| Crystal | Symmetry | System | measured | Functional | Remark | Calculated smallest direct gap [eV] |
|---|---|---|---|---|---|---|
| Rb2ZrCl4Br2 | I4/m | (101) surface, 17.9 Å film | bulk Rb2ZrCl4Br2 (alloy, Fm-3m): optical gap 3.78 eV (optical band gap) | PBEsol | - | 3.214 |
| HfH2Se2 | C2/m | (010) surface, 11.4 Å film | - | LDA | - | 1.021 |
| CsVCl6 | F-43m | - | - | HSE06 | - | 2.165 |
| (100)-oriented ordered HgS0.4Se0.4Te0.2 surface | I-4m2 | 6.5 Å film | - | HSE06 | - | 1.252 |
| (100)-oriented ordered Mg0.2Hg0.8Se surface | I-4m2 | 4.3 Å film | - | AM05 | - | 1.663 |
| Si2CSn | Fmm2 | (100) surface, 16.5 Å film | - | HISS | - | 1.503 |
| (11-20)-oriented ordered Mg0.25Cd0.25Zn0.5Te surface | P3m1 | 8.8 Å film | - | HISS | - | 3.195 |
| (11-20)-oriented Al2AsB2P3 surface | P3m1 | 5.3 Å film | - | HSE06 | - | 0.907 |
| (100)-oriented ordered Cd0.4Zn0.6S0.6Se0.4 surface | Imm2 | 7.9 Å film | - | HSE06 | - | 2.767 |
| (100)-oriented AgHgRbTe2 surface | C2/m | 20.6 Å film | - | HSE06 | - | 1.058 |
| (010)-oriented O4SiTi surface | P21/c | 8.8 Å film | - | HSE06 | - | 3.992 |
| (11-20)-oriented ordered InP0.75As0.25 surface | R3m | 10.5 Å film | - | r²SCAN+D4 | - | 1.327 |
| vacancy-ordered double perovskite Cs2SnBr6 | Fm-3m | (111) surface, 18.7 Å film | - | PBE0@PBE | - | 3.364 |
| (110)-oriented Sc4SeTe4 surface | C2/m | 3.8 Å film | - | PBEsol | doubtful: the gap is so narrow that the bands may be crossed or inverted | 0.087 |
| (100)-oriented IrO4Ta surface | C2/m | 11.9 Å film | - | HISS+SOC | - | 3.729 |
| wurtzite BP | P63mc | (10-10) surface, 8.3 Å film | BP (F-43m): smallest direct gap 4.25 eV (film, photo- and electroreflectance) | r²SCAN+D4 | - | 1.988 |